{"formula": "alpha-Zr", "sg": "P63/mmc", "xc": "optB88-vdW", "average volume per atom [Å³ per atom]": 23.1, "experimental value": "volume = 23.28 Å³/atom (diffraction)"}
{"formula": "Rb5Li6B11O22", "sg": "C2", "xc": "DFT (PBEsol)", "a [angstrom]": 11.657, "b lattice parameter [angstrom]": 7.139, "unit-cell parameter c [angstrom]": 13.733, "angle β between lattice vectors a and c [°]": 107.36}